DFT results

Nb6CN2 (P-3m1), -2% biaxial strain in the (0001) plane by AM05 (remark: doubtful: the average over energy may be far from the value at the Fermi level itself, and can even change the other way) -> near-Fermi-level density of states (DOS, window half-width ≈ 0.2 eV) 0.444 states/eV per atom
Pb2SSe (#166), uniaxial [1-100] strain of -1.5%, laterally clamped by HSE -> calculated direct gap Eg,dir 0.895 eV [measured: unstrained PbS0.5Se0.5 (alloy, Fm-3m): band gap = 0.33 eV (300 K)]
NbHf2LuO8 (#35) by GGA-PBE (remark: doubtful: it includes the strain energy of another functional's geometry) -> ΔHf -3.29 eV per atom
GeSiO4 (P1), C2 order with 25% unlike pairs by PBE+D3(BJ) -> energy difference ΔE with respect to the P21 ordered configuration -16.08 meV atom⁻¹
alpha-Si3N4 by PET-OMat-S (machine-learned potential) -> cell volume per atom 10.7 Å3/atom [measured: volume = 10.49 Å³/atom (diffraction)]
hcp Y by GGA-PBE -> bulk resistivity × MFP, basal plane 15.12 10⁻¹⁶ Ω m², c-axis resistivity–mean free path product 6.382 10⁻¹⁶ Ω m²
Ge3SiO8 (#25) by r2SCAN+rVV10 -> ΔHf -2.18 eV per atom
4H-SiC, biaxially strained by +1.5% in the (0001) plane, cell otherwise fixed by r²SCAN -> energy relative to the unstrained structure 8.756 meV atom⁻¹, half-trace of the in-plane stress tensor (compression negative) 8.826 GPa
GeSi3O8 (#5), (001) plane strained biaxially by -1.2% by SCAN -> calculated bandgap 5.45 eV
Co4CdMgO8 (#216), (110) plane strained biaxially by +1.5% by GGA-PBE -> calculated bandgap 0.55 eV
ZnPbSTe (#123), at 1 GPa by LDA+SOC -> near-Fermi-level density of states (DOS, window half-width ≈ 0.2 eV) 0.366 states/eV per atom, Fermi velocity averaged over the Fermi surface 5.288 10⁵ m/s
CoFeLa2Si2 (#115) by GGA-PBEsol -> cell volume per atom 19.1 Å3/atom
Y10Ge3Si3 (#189) by GGA-PBE -> calculated bandgap 0.00 eV
MoW3S8 (#187), at 1.5 GPa by PBE+D3(BJ) -> cell volume per atom 16.9 Å3/atom
WTiSi4 (#38), (001) plane strained biaxially by +0.8% by GGA-PBE -> first-shell Ti bond distance (max.) 2.708 Å, (001) out-of-plane strain -0.604 %
AlN (#194), optimized from the NiAs prototype by GGA-PBEsol -> lowest zone-centre optic mode frequency (negative when imaginary) 200.1 cm^-1, direction-averaged optical dielectric constant 5.288 [measured: AlN (P63mc): electronic permittivity = 4.6]
Al2Ga3InN6 (#146) by PET-OMAD-S (machine-learned potential) -> cell volume per atom 11.7 Å3/atom
Sn4SSe3 (P4/mmm), on the lattice of Pb4SSe3 by GGA-PBEsol -> lowest zone-centre optic mode frequency (negative when imaginary) -88.29 cm^-1
AlGa3N4 (#25) by HSE06@PBE -> calculated bandgap 3.58 eV [measured: Al0.25Ga0.75N (alloy): optical gap = 4.2 eV (film, nanostructure, 10 K, approximate absorption edge, waveguide layer in GaN quantum dot heterostructure, photoluminescence excitation)]
SnSeTe (#6), fixed MoSeTe cell by LDA -> near-Fermi-level density of states (DOS, window half-width ≈ 0.4 eV) 0.484 states/eV per atom
PdPtRb4F12 (#166), (0001) plane strained biaxially by -1.6% by GGA-PBE -> cell volume per atom 18.8 Å3/atom
Cd8Ag3Gd2 (#121) by PBE+U -> highest spin magnetic moment among all atomic sites 6.990 μ_B
GeBiSb3Te7 (#156) by GGA-PBE -> effective mass of electrons 0.11 m0
RuMoSe2Te2 (#10) by GGA-PBE -> ΔHf -0.21 eV per atom
NbTaK2O6 (#160) by rev-vdW-DF2 -> effective mass of electrons 0.49 m0
Nb2TaTiN4 (#156), (0001) plane strained biaxially by +1.5% by PET-MAD-S 1.6 (machine-learned potential) -> energy relative to the unstrained structure 8.877 meV atom⁻¹, half-trace of the in-plane stress tensor (compression negative) 8.924 GPa
Zn4CdO5 (#160) by r²SCAN -> calculated bandgap 0.51 eV
cubic LaAlO3 (Pm-3m), +2.4% biaxial strain in the (001) plane by GGA-PBE -> lowest zone-centre optic mode frequency (negative when imaginary) 128.0 cm^-1
Ge3SSe2 (#139) by optB88-vdW (remark: doubtful: the gap is so narrow that the bands may be inverted) -> hole effective mass mh* harmonically averaged over directions 0.057 m0
CuLaSrO4 (#107) by r²SCAN -> near-Fermi-level density of states (DOS, window half-width ≈ 0.2 eV) 0.262 states/eV per atom
ScBi2SbSe2Te4, two-dimensional crystal, ε_biax = +3% in plane by HSE (remark: doubtful) -> E_vac − E_CBM 4.76 eV
PbMgS2 (R3m) by LDA -> cell volume per atom 27.5 Å3/atom